Calculations on rocksalt sodium iodide with GLLB-SC yield a calculated energy gap of 6.71 eV. When NaI (Fm-3m) is measured, the band gap is 5.9 eV. With Vashishta (force field), we obtain for SiO2 (space group P212121) (-1.5% biaxial strain in the (100) plane) an average volume per atom of 13.2 Å3/atom. Experimentally, unstrained SiO2 (P212121) has a volume of 15.57 Å³/atom (diffraction). Calculations on MoPtTe4 (space group P-3m1) with optB88-vdW yield an average volume per atom of 27.7 Å3/atom. Calculations on AlIn2As2Sb (space group Imm2) with GGA-PBEsol yield an average volume per atom of 28.4 Å3/atom. With PET-OMat-S (machine-learned potential), we obtain for NiCo2Ir (space group P3m1) an average volume per atom of 12.1 Å3/atom. Calculations on cadmium hexafluorozirconate (space group R-3m) with GGA-PBEsol yield an average volume per atom of 9.9 Å3/atom. With GGA-PBE, we obtain for PtFeSe2 (space group P-3m1) a crystal density of 9.418 g/cm³, an average distance from each atom to its closest neighbor of 2.623 Å, a unit cell dimension a of 3.912 Å, a unit-cell parameter c of 5.439 Å and a mean distance d_avg of the 8 nearest atoms from the Fe site of 2.637 Å. Calculations on zinc metasilicate (space group Ibam) ((100) plane strained biaxially by +2%) with MACE-MPA-0 (machine-learned potential) yield an average volume per atom of 14.6 Å3/atom. In experiments on unstrained ZnSiO3 (C2/c), the volume is 11.05 Å³/atom (diffraction).